Computed values

SevenNet-l3i5 (machine-learned potential) predicts that PdPtCo2 (No. 123) ([001] axis strained uniaxially by +0.5%) has an atomic volume of 13.5 Å3/atom.
PET-OMat-S (machine-learned potential) predicts that PtCo3Fe (No. 11) has an atomic volume of 12.1 Å3/atom.
GGA-PBEsol predicts that PbGe4SiN8 (No. 82) ([001] axis strained uniaxially by -1.6%) has an atomic volume of 11.9 Å3/atom.
PET-OMAD-S (machine-learned potential) predicts that Nb2Se3 (P21/m) has an atomic volume of 19.7 Å3/atom. In the lab, it shows a volume of 20.02 Å³/atom (diffraction).
GGA-PBEsol gives Tl2CdSiS4 (I-42m) an atomic volume of 23.6 Å3/atom.
rev-vdW-DF2 gives NbSeTe (P1) an atomic volume of 24.1 Å3/atom.
PET-OMat-S (machine-learned potential) predicts that FeBaS2O8 (No. 164) has an atomic volume of 15.2 Å3/atom.
MACE-MPA-0 (machine-learned potential) gives Co3BSn (Pm-3m) an atomic volume of 11.5 Å3/atom.